First-principles data

In experiments on PbS0.5Se0.5 (alloy, Fm-3m), the band gap is 0.33 eV (300 K). At the HSE06@PBE level, rhombohedral Pb2SSe (space group R-3m) shows a calculated minimum vertical band gap of 0.579 eV.

According to WC, zinc-blende HfC (space group F-43m) has a calculated minimum vertical band gap of 0.199 eV.

At the r2SCAN+rVV10 level, monoclinic PdN6H12O4 (space group C2/m) (biaxially strained by +1.2% in the (001) plane) shows a calculated minimum vertical band gap of 0.260 eV.

At the DFT (LDA) level, a nanosheet of Sb2AsPSe8 shows a calculated minimum vertical band gap of 0.560 eV.

Measurements on CdTe (wurtzite, P63mc) find a band gap of 1.53 eV (nanostructure, micro-photoluminescence). At the DFT-HSE06 level, wurtzite CdTe (space group P63mc) shows a calculated minimum vertical band gap of 1.355 eV.

According to PBE0, orthorhombic MoW2Si6 (space group C222) (biaxially strained by -0.5% in the (001) plane) has a calculated minimum vertical band gap of 1.786 eV.

At the rVV10 level, hexagonal AlB3N2P2 (space group P-6m2) (remark: doubtful: the gap is so narrow that the bands may be crossed or inverted) shows a calculated minimum vertical band gap of 0.046 eV.

At the HSE06@PBE level, Sr2HfZrN4 (space group C2/m) (+4.5% uniaxial strain along [100]) shows a calculated minimum vertical band gap of 1.501 eV.

At the DFT-PBE level, TiRuV4W2O20 (space group Pm) (+2.4% uniaxial strain along [001]) (remark: doubtful: the gap is so narrow that the bands may be crossed or inverted) shows a calculated minimum vertical band gap of 0.242 eV.

At the GW (G₀W₀@PBE) level, monoclinic NaHS (space group P21/m) shows a calculated minimum vertical band gap of 5.321 eV.

According to DFT-PBE, BaHgF4 (space group R-3m) (on the lattice of BaCdF4) has a calculated minimum vertical band gap of 2.427 eV.

Measurements on MoCaO4 (I41/a) find a band gap of 3.79 eV (tetragonal scheelite, powder, UV-vis diffuse reflectance). At the DFT-PBEsol level, powellite (MoCaO4) shows a calculated minimum vertical band gap of 3.377 eV.